Computed values

## Ga2AlAs3 in I-4m2, at p = 1.5 GPa
HSE03 results
computed min. direct gap: 1.738 eV

## YRuZn2 in I4/mmm
DFT-PBEsol results
direction-averaged ρλ: 14.06 10⁻¹⁶ Ω m²
ρλ perpendicular to the c-axis: 13.32 10⁻¹⁶ Ω m²
(ρλ)_c: 15.79 10⁻¹⁶ Ω m²
Poisson's ratio νH in the Hill approximation: 0.369
longitudinal sound speed in the polycrystalline material: 4.519 km s⁻¹
speed of sound (shear waves, polycrystal): 2.057 km s⁻¹

## Sc4GaAs5 in Imm2
LAK results
remark: doubtful: it includes the strain energy of another functional's geometry
E_f: -0.86 eV atom⁻¹

## Pd5Zn2Cu in I4/mmm
r2SCAN+SOC results
V/N: 14.1 Å³ per atom

## Bi2SiO5 in Cmc21
DFT-r2SCAN results
static k value: 34.6
experiment: static permittivity = 30 (orthorhombic)

## alpha-SnSe in Pnma
evGW@r2SCAN results
computed min. direct gap: 1.369 eV
experiment: smallest direct gap = 1.3 eV

## Pt2Si in I4/mmm, -1% uniaxial strain along [001]
DFT-r2SCAN results
lowest optical-branch frequency at the BZ center (negative for an imaginary mode): 142.8 1/cm
phonon-induced electrical resistivity parallel to the basal plane at 300 K: 4.783 μΩ-cm
phonon-limited resistivity along the c axis at 300 K: 3.492 μΩ-cm
λep: 0.278
electron mean free path (EMFP) at 300 K: 35.99 nm
experiment: Pt2Si (I4/mmm): resistivity = 35.2 μΩ cm (film, 295 K, four-point probe)

## ordered Ba0.5Sr0.25Ca0.25 in Cmmm
AM05 results
remark: doubtful
mean carrier speed at the Fermi energy: 3.066 10⁵ m/s

## TiTaGe2 in Pmmm
DFT-HSE06 results
V/N: 16.2 Å³ per atom

## ordered Ta0.5Nb0.5Pt4 in P4/m
MS0 results
N(E) within ~0.4 eV of EF: 0.973 states/eV per atom
mixing enthalpy with respect to I4/m TaPt4 and I4/m NbPt4: -0.360 meV atom⁻¹

## V3WSi2 in Fmm2
TM results
N(E) within ~0.2 eV of EF: 0.994 states/eV per atom

## Ba2LaVO6 in Fm-3m
DSH results
computed band gap Eg: 3.85 eV